| Crystal | Space group | System | Theory | Remark | Result | measured |
|---|---|---|---|---|---|---|
| Li₂Ti₃NbO₈ | #212 | - | OFR2 | - | density of states within about 0.4 eV of the Fermi level 0.405 states/eV per atom | - |
| Cu₃In₂ | #12 | - | BEEF-vdW | - | density of states within about 0.2 eV of the Fermi level 0.253 states/eV per atom | - |
| CsRb2ReO4 | I-4 | - | r2SCAN meta-GGA | doubtful | mean electron effective mass 2.61 m_e | - |
| Ru₂Sb₃ | #167 | - | DFT (PBEsol) | - | lowest optical phonon at the zone centre (negative if imaginary) 53.75 cm⁻¹ | - |
| Cu₉ZnGa₂ | #123 | - | DFT-LDA | - | reflectance at 589 nm 68.02 %; refractive index at 589 nm 1.291; extinction coefficient at 589 nm 3.301; refractive index at 193 nm 1.203; extinction coefficient at 193 nm 1.849 | - |
| ordered In₀.₅Al₀.₅Cl₃ | #5 | - | r2SCAN+rVV10 | - | mean electron effective mass 0.85 m_e | - |
| K₂NaNF₆ | #225 | - | SevenNet-0 (machine-learned potential) | - | shear modulus (Hill average) 28.17 GPa; Young's modulus (Hill average) 71.61 GPa; elastic constant C11 100.3 GPa; elastic constant C12 27.92 GPa; elastic constant C44 23.80 GPa; Poisson's ratio (Hill average) 0.271 | - |
| C₁₂H₁₈Cd₂Cl₄N₆S₂ | #2 | - | rVV10 | - | shear modulus (Hill average) 4.78 GPa; Young's modulus (Hill average) 12.99 GPa; Poisson's ratio (Hill average) 0.361 | - |
| Mn₂Pt₃Ni₃ | #1 | - | PET-OMat-S (machine-learned potential) | doubtful | volume 13.5 Å³/atom | - |
| HfZrTi2V2Ru2 | P-4m2 | - | r2SCAN meta-GGA | not the ground state; doubtful | bulk modulus 156 GPa | - |
| SbGaSeTe₂ | #160 | P = 4 GPa | r2SCAN+D3(BJ) | - | density of states within about 0.2 eV of the Fermi level 0.148 states/eV per atom | - |
| LaGaOSe₂ | #129 | - | r2SCAN meta-GGA | - | hole mass (harmonic mean over directions) 0.507 m_e | - |
| NaFeSb₂O₆ | #146 | - | r2SCAN meta-GGA | not the ground state | largest spin moment on one atom 4.075 μB | - |
| C₆H₃I₃ | #15 | - | DFT-LDA | - | computed band gap 2.34 eV | - |
| vanadium digermanide | #180 | +3.6% isotropic strain within the (112̄0) plane | r2SCAN meta-GGA | - | computed band gap 0.00 eV | - |
| NbFe₆Ge₄Si₂ | #191 | - | HSE06 hybrid DFT | doubtful: this method may have relaxed the cell to another structure than the given one | density of states within about 0.4 eV of the Fermi level 0.300 states/eV per atom; largest spin moment on one atom 2.899 μB | - |
| ZrAu₄ | #87 | - | r2SCAN+SOC | - | volume 17.9 Å³/atom | - |
| CF4 | Cmc21 | at 1 GPa | HSE06+D3 | - | longest distance from C to its first shell of neighbours 1.326 Å; change in volume -10.31 % | - |
| La₄Ni₄Ge₂AsP | #44 | +0.8% [010] uniaxial strain | DFT (PBEsol) | - | volume 20.0 Å³/atom | - |
| CoNi₄Ag₃ | #99 | +3% isotropic strain within the (100) plane | EAM (force field) | - | volume 13.9 Å³/atom | - |
| PdNi2B | Cmcm | -1% biaxial strain in the (001) plane | WC | - | density of states within about 0.2 eV of the Fermi level 0.626 states/eV per atom | - |
| Ge₃Si₄C₃ | #160 | - | PET-OMat-S (machine-learned potential) | - | volume 15.2 Å³/atom | - |
| Lu₂SiSe | #166 | - | r2SCAN-L | - | formation energy -1.32 eV/atom | - |
| La₂ScAlO₆ | #12 | - | r2SCAN meta-GGA | - | hole mass (harmonic mean over directions) 1.485 m_e | - |
| Cu₂CaGeTe₄ | #39 | - | DFT (PBEsol) | - | formation energy -0.34 eV/atom | - |
| Hf3ZrIn2C2 | P-3m1 | - | PET-OMAD-S (machine-learned potential) | - | formation energy -0.78 eV/atom | - |
| Gd₃Si₂ | #127 | - | PET-OMat-S (machine-learned potential) | - | bulk modulus 57 GPa | - |
| SrBa₃Ti₄O₁₂ | #38 | - | rSCAN | doubtful: it includes the strain energy of another functional's geometry | formation energy -3.47 eV/atom | - |
| BePbN₂ | #122 | - | r2SCAN meta-GGA | - | mean electron effective mass 0.10 m_e | - |
| boron nitride | #42 | [100]–[010] shear strain: +4.5% | HSE06 hybrid DFT | doubtful: the k-points may have missed a band edge, or a crossing of bands | computed smallest direct gap 5.876 eV | BN (hexagonal (layered), P63/mmc): smallest direct gap = 6.42 eV (film, 300 K, photocurrent excitation spectroscopy) |
| TiWV₂C₄ | #12 | - | DFT (PBEsol) | - | volume 9.4 Å³/atom | - |
| niobium trisulfide-I | #2 | - | GFN1-xTB (tight binding) | - | computed band gap 0.55 eV | band gap = 1.0 eV (photoconduction edge) |